DFT results

At the DD-r2SCANH with spin-orbit coupling level, KBa2NbS4F2 (P-1, triclinic) shows a calculated band-gap energy of 4.30 eV.

According to HSE06 hybrid DFT, K2AgIn3Se6 (C2/c, monoclinic) has a calculated band-gap energy of 2.10 eV.

At the DD-r2SCANH level, coesite (silica) shows a calculated band-gap energy of 10.25 eV. Measurements on SiO2 (phase not stated) find a band gap of 9.0 eV (300 K).

According to HSE06 hybrid DFT, PbHgO2 (Pnma) has a calculated band-gap energy of 2.81 eV.

At the r2SCAN+rVV10 level, NH3OF4 (P1) shows a calculated band-gap energy of 3.79 eV.

According to r2SCAN+rVV10, Rh3TlBi2 (P6/mmm, hexagonal) has a calculated band-gap energy of 0.00 eV.

According to r2SCAN+rVV10, ScZr (Fd-3m, cubic) has a calculated band-gap energy of 0.00 eV.

According to DD-RSH-CAM with spin-orbit coupling, calcium bismuthide (P-3m1, trigonal) has a calculated band-gap energy of 0.92 eV.

According to HSE06 hybrid DFT, SrHfN2 (P63/mmc, hexagonal) has a calculated band-gap energy of 1.43 eV.

At the HSE06 hybrid DFT level, Cs2KAu3Sb2 (R-3m, rhombohedral) shows a calculated band-gap energy of 1.70 eV.

At the HSE06 hybrid DFT level, BaYCuS3 (Cmcm, orthorhombic) shows a calculated band-gap energy of 2.11 eV.

At the r2SCAN+rVV10 level, BaCaSn (P4/nmm) shows a calculated band-gap energy of 0.40 eV.

According to r2SCAN meta-GGA, YCdGe (I4/mmm, tetragonal) has a calculated band-gap energy of 0.00 eV.

According to HSE06 hybrid DFT, Y2TiSiO7 (Cm) has a calculated band-gap energy of 6.16 eV.

At the r2SCAN+rVV10 level, Sr3Cu4 (R-3m) shows a calculated band-gap energy of 0.00 eV.

At the HSE06 hybrid DFT level, YBi2O4Cl (P4/mmm, tetragonal) shows a calculated band-gap energy of 2.37 eV. When it is measured, the optical gap is 2.5 eV (from a Tauc plot that assumes an indirect gap, at an unstated temperature, by diffuse reflectance, on a powder).

At the HSE06 hybrid DFT level, Rb3TaO4 (Cmc21, orthorhombic) shows a calculated band-gap energy of 4.96 eV.

At the HSE06 hybrid DFT level, PbFCl-type calcium hydride chloride (P4/nmm, tetragonal) shows a calculated band-gap energy of 4.94 eV.

According to r2SCAN+rVV10, CsSeS (C2/c) has a calculated band-gap energy of 0.71 eV.

At the HSE06 hybrid DFT level, zinc aluminum selenide (Fd-3m, cubic) shows a calculated band-gap energy of 2.54 eV. In the lab, ZnAl2Se4 (I-4) shows a band gap of 3.52 eV (13 K, optical energy gap).

At the HSE06 hybrid DFT level, BaSc2Te4 (Pnma, orthorhombic) shows a calculated band-gap energy of 1.05 eV.

At the HSE06 hybrid DFT level, hexagonal GST124 shows a calculated band-gap energy of 0.57 eV.

At the r2SCAN+rVV10 level, Ag2MnHfS4 (Pm, monoclinic) shows a calculated band-gap energy of 0.56 eV.

At the HSE06 hybrid DFT level, BeCO3 (Ama2) shows a calculated band-gap energy of 7.82 eV.